Computed values

Mg2Cd5O7 (space group Imm2) was studied in DFT-HSE06, where its computed smallest direct gap equals 1.694 eV.
Within DFT-HSE06, SrCaZr3O8 (space group Cm) is found to have a computed smallest direct gap of 5.684 eV.
Within GW (G0W0 from r2SCAN), AlSiO3 (space group P-31m) (+1.5% biaxial strain in the (0001) plane) is found to have a computed smallest direct gap of 8.304 eV.
CdPb4S3Se2 (space group R3m) ((11-20)-plane biaxial strain: +0.75%) was studied in AM05, where its computed smallest direct gap equals 0.598 eV.
Al2Se3S2 (space group Cm) was studied in r2SCAN0, where its computed smallest direct gap equals 3.858 eV.
Within SCAN0, C4H10N4O2 (space group P21/c) (shear strain of +3.6% between the [010] and [001] directions) is found to have a computed smallest direct gap of 6.806 eV.
CH5NS2 (space group Pc) (at 4 GPa) was studied in HSE06+D3, where its computed smallest direct gap equals 2.268 eV.
When unstrained SiO2 (P42/mnm) is measured, the optical gap is 8.75 eV (single crystal, 290 K, optical absorption threshold). coesite (SiO2) (biaxially strained by +2% in the (100) plane, cell otherwise fixed) was studied in DFT-HSE06, where its computed smallest direct gap equals 7.446 eV and its median energy of the optical transitions equals 15.42 eV.
Li2CdSTe (space group P3m1) (+4.5% biaxial strain in the (0001) plane) was studied in DFT (LDA), where its computed smallest direct gap equals 1.390 eV.
CaB4O7 (space group Cmcm) was studied in DFT-r2SCAN, where its computed smallest direct gap equals 7.625 eV.
WMnFeGa (space group F-43m) was studied in DFT-HSE06 (remark: doubtful), where its computed smallest direct gap equals 1.019 eV.
Ag2SbScSe4 (space group Ama2) (keeping the Ag2SbGaSe4 lattice) was studied in B1WC, where its computed smallest direct gap equals 1.335 eV.